Computed values

HISS+SOC run on Pt2Cu2AsPS4 (Cm), at 12 GPa finished: theoretical band-gap energy = 1.17 eV
HSE06 run on CdInAlSe3Te (#1), uniaxially strained by +1.2% along [100] finished: theoretical band-gap energy = 2.14 eV
LDA run on K2BaMnBr6 (P-3m1) finished: theoretical band-gap energy = 1.66 eV
LDA run on chalcopyrite AgAlS2 (#122), +2.4% isotropic strain within the (110) plane finished: theoretical band-gap energy = 1.69 eV [measured: unstrained AgAlS2 (I-42d): band gap 3.13 eV (single crystal, room-temperature gap)]
HSE06 run on NbWSiC3 (#156), +1.6% isotropic strain within the (10-10) plane finished: theoretical band-gap energy = 0.00 eV
HSE06 run on NiSnF6 (#148) finished: theoretical band-gap energy = 5.37 eV
r2SCAN0 run on chalcopyrite MgGeAs2 finished: theoretical band-gap energy = 2.36 eV
DD-RSH-CAM+SOC run on Sr2Ca4TeSe2S3 (C2) finished: theoretical band-gap energy = 3.40 eV
rVV10 run on TiPtS2Se2 (P-3m1), on the lattice of HfPtS2Se2 finished: theoretical band-gap energy = 0.00 eV
HSE06 run on MoTaNbC3 (#99) finished: theoretical band-gap energy = 0.00 eV
HSE06 run on InAl2N3 (#36) finished: theoretical band-gap energy = 3.52 eV
HISS run on KMgCuS2 (#13), P = 1.5 GPa finished: theoretical band-gap energy = 4.05 eV
r2SCAN+SOC run on Zr4GeC2As (P-6m2) finished: theoretical band-gap energy = 0.00 eV
B3PW91 run on RbLiO (P4/nmm), on the lattice of KLiO finished: theoretical band-gap energy = 5.05 eV
v2-sregTM run on Mo2Ag2Cu (#107), P = 4 GPa finished: theoretical band-gap energy = 0.00 eV
evGW@r2SCAN run on Cd2Ge2AsP3 (#5) finished: theoretical band-gap energy = 1.42 eV
HSE06 run on hexagonal diamond Si finished: theoretical band-gap energy = 1.00 eV [measured: band gap 1.2 eV (4-layer polytype, optical transmission)]
HSE06 run on SrAgPO4 (I-4), on the lattice of CaAgPO4 finished: theoretical band-gap energy = 4.00 eV
vdW-DF-cx run on HfZrTa2Si2 (#107) finished: theoretical band-gap energy = 0.00 eV
PBEsol run on MgCd2Zn3Se6 (#25) finished: theoretical band-gap energy = 1.02 eV
r2SCAN run on GeClBr (#62), keeping the GeClI lattice finished: theoretical band-gap energy = 2.90 eV
DD-PBE0 run on RbScTe2 (#194), -0.8% isotropic strain within the (0001) plane finished: theoretical band-gap energy = 1.63 eV
SCAN+rVV10 run on Li2InGaSe4 (#82), P = 6 GPa finished: theoretical band-gap energy = 2.68 eV
HSE03 run on LiBeAs (#194) finished: theoretical band-gap energy = 0.00 eV